WC run on SrNi2F6 (P-31m) finished: net moment = 0.4 μB per atom
MACE-MPA-0 (machine-learned potential) run on Nb4VMn5 (P4/mmm), (101) surface, 8.8 Å film finished: surface energy = 2.5 J/m²
r²SCAN run on ZrW4Mo5 (101) surface (P4/mmm), 6.2 Å thick layer (remark: doubtful) finished: density of states within about 0.2 eV of the Fermi level = 0.820 states/eV per atom
HSE run on MgCu2SiS2Se2 (C2) finished: lattice constant a = 11.93 Å, lattice constant b = 5.549 Å, lattice constant c = 5.559 Å
r²SCAN run on Ni2In-type MnCoGe, Zn_Mn, sublattice concentration 1/12 finished: lattice constant a = 4.069 Å, lattice constant c = 5.313 Å, mean distance from the doped site to its 14 nearest neighbours = 2.692 Å, change in volume per atom = -0.198 %
GGA-PBEsol run on NaVF4 (001) surface (P2_1/c), 3.7 Å thick layer finished: surface energy = 0.4 J/m²
MACE-MPA-0 (machine-learned potential) run on Y2Sc5GaN8 (C222), N_i^0, 32-atom supercell, referenced to the pure elements finished: defect formation energy = 1.5 eV
r²SCAN run on SiTe (P-3m1), 2D form, N = 4 layers finished: density of states within about 0.2 eV of the Fermi level = 0.100 states/eV per atom
DD-RSH-CAM run on LiNb3O8 (Cm) finished: calculated widest gap near the Fermi level = 5.014 eV, calculated gap between filled and empty levels = 5.014 eV [lab value: LiNb3O8 (P21/c): band gap = 3.76 eV (powder, diffuse reflectance)]
GGA-PBEsol run on Ba2Pd6AlSb (11-20) surface (R-3m), 10.3 Å thick layer (remark: doubtful: the cell's symmetry or starting geometry may have kept it from a lower structure) finished: surface energy = 0.9 J/m²
HSE run on In2Al3P3As2 (Cm), (010) surface, 8.1 Å film finished: electron affinity = 3.9 eV
HSE run on Fe10CoNi (P-1) finished: density of states within about 0.4 eV of the Fermi level = 0.372 states/eV per atom, spin polarisation near the Fermi level = -41.78 %, largest spin moment on one atom = 3.121 μB, energy of mixing from Fe5Co and Fe5Ni in the C2/m structure = -3.981 meV/atom